First-principles data

cesium thallium iodide (CsTl$_{4}$I$_{5}$) (P4/mmm) / r²SCAN+rVV10 / net magnetic moment μ 0.00 μ_B/atom
strontium manganese chromium oxide (Sr$_{2}$MnCrO$_{6}$) (Cmc2$_{1}$) / r²SCAN+U / largest atomic magnetic moment 2.49 Bohr magnetons / net magnetization 0.10 T / magnetic energy difference ΔE = E$_{other}$ − E$_{FM}$ (lowest-energy other order) -50 meV per magnetic atom
oP10-FeB$_{4}$ / r²SCAN / G 206 GPa / elastic modulus (E) 497 GPa
lanthanum actinium chloride (LaAcCl$_{6}$) (P2$_{1}$/m) / r²SCAN+rVV10 / atomic volume 27.5 Å^3/atom
strontium hafnium tantalum oxide (Sr$_{2}$Hf$_{2}$Ta$_{2}$O$_{11}$) (P$\bar{1}$) / r²SCAN, on the structure from HSE06, of the electrons alone, at long wavelengths / refractive index from the r2SCAN meta-GGA 2.111 / r²SCAN-calculated refractive index anisotropy Δn 0.048
hexagonal GaS / r²SCAN+rVV10 / calculated bandgap energy 1.86 eV [measured: band gap = 2.53 eV (beta polytype, hexagonal, 300 K, photomodulated reflectance)]
magnesium manganese chromium telluride (Mg$_{2}$MnCrTe$_{4}$) (I$\bar{4}$2m) / PBE / atomic volume 32.7 Å^3/atom
Ni3HfB2O8 (P21/c) / r²SCAN+U / net magnetic moment μ 0.00 μ_B/atom
Sc-Ta-Fe compound ScTaFe$_{4}$ (P$\bar{3}$m1) / PBE / net magnetic moment μ 0.97 μ_B/atom
manganese iron fluoride (MnFeF$_{6}$) (P2$_{1}$/c) / r²SCAN+U / atomic volume 12.7 Å^3/atom
Pd3TeSe5 (P21) / r²SCAN+rVV10 / net magnetic moment μ 0.00 μ_B/atom
CdCa$_{2}$TeO$_{6}$ (P2$_{1}$/c) / r²SCAN / formation energy per atom -2.19 eV per atom